formula	space group	system	theory	remark	calculated VBM–CBM gap [eV]	measured
ZrTaSnS6	Cm	-	LAK	-	0.00	-
perovskite CdTiO₃	Pnma	uniaxially strained by -1.6% along [001]	M08-SO	-	7.09	unstrained CdTiO3 (Pnma): band gap = 2.8 eV (powder, diffuse reflectance)
Mn₃CoFe₆Ni₆	I4mm	uniaxially strained by +1.5% along [001]	DFT (PBEsol)	-	0.00	-
FeIr₄In₃	P4/mmm	-	r2SCAN+SOC	-	0.00	-
Co₃Pd₂Fe₃	P3m1	using the Co₃Pd₂Ge₃ cell parameters	hybrid DFT (HSE06)	-	0.00	-
Ni₃Sn₂Sb	P4/mmm	-	hybrid DFT (HSE06)	-	0.00	-
Mo3VS8	Cmcm	-	MS-PBEl	-	0.00	-
TiCr₂	Fd3̄m	uniaxially strained by -2.4% along [111]	DFT (PBEsol)	-	0.00	-
Rb₃TaSeTe₃	R3m	-	M06-SX	-	2.40	-
U₂Cu₄P₅	I4/mmm	-	r2SCAN+SOC	-	0.00	-
ScSbSe3	P21/m	+0.8% biaxial strain in the (001) plane	HSE06+D3	-	1.17	-
LaNbO₄	I4₁/amd	-	hybrid DFT (HSE06)	-	5.83	LaNbO4 (C2/c): optical gap = 4.35 eV (from a fit that allows for excitons, at an unstated temperature, by diffuse reflectance, on a powder)
PbSnS3	P4/mbm	-	LC-ωPBE	-	4.66	PbSnS3 (orthorhombic, Pnma): band gap = 1.05 eV
MnAl₂TiO₆	R3	-1% biaxial strain parallel to (0001)	r2SCAN+rVV10	not the ground state	1.53	-
SiGe5O12	Cm	at 3 GPa	hybrid DFT (HSE06)	-	5.58	-
Nb₃VS₁₀	Pm	-	HISS	-	1.82	-